| Formula | Space group | Functional | Volume [Å³ per atom] | experimental value |
|---|---|---|---|---|
| cubic vacancy-ordered double perovskite Rb2TeI6 | - | vdW-DF3-opt2 | 42.5 | - |
| cubic perovskite CsSnCl3 | - | r2SCAN | 34.5 | volume 33.35 Å³/atom (diffraction) |
| antifluorite Rb2O | - | LDA | 23.2 | volume 25.52 Å³/atom (diffraction) |
| ZrPd | Cmcm | r2SCAN | 19.0 | - |
| EuCdGeSe4 | No. 40 | RPBE | 29.8 | - |
| Pd2Ga | No. 62 | PBE | 15.0 | volume 14.54 Å³/atom (diffraction) |
| L12 Mn3Ir | - | r2SCAN+D3 | 13.7 | - |
| Nd3Ga3Ge2O10S3 | P-62c | r2SCAN | 15.3 | - |
| Zn2MoO4(TeO3) | No. 4 | AM05 | 14.5 | volume 14.14 Å³/atom (293 K, diffraction) |
| SrO2 | I4/mmm | PET-MAD (a learned potential that was trained on r2SCAN), at its own relaxed structure and not DFT's | 14.0 | volume 13.76 Å³/atom (diffraction) |
| tetragonal LiYF4 | - | LAK | 12.0 | volume 11.93 Å³/atom (diffraction) |
| Be3Mn4Si3O12S | No. 218 | BLYP | 12.8 | volume 12.14 Å³/atom (diffraction) |
| Heusler Ru2MnGe | - | BLYP | 14.2 | - |
| GdCd4O(BO3)3 | No. 8 | LDA | 11.5 | volume 12.04 Å³/atom (293 K, diffraction) |
| Sr2YbNbO6 | P21/c | r2SCAN | 13.8 | volume 13.83 Å³/atom (295 K, diffraction) |
| gillespite I (BaFeSi4O10) | - | PBE0 | 14.5 | volume 14.19 Å³/atom (diffraction) |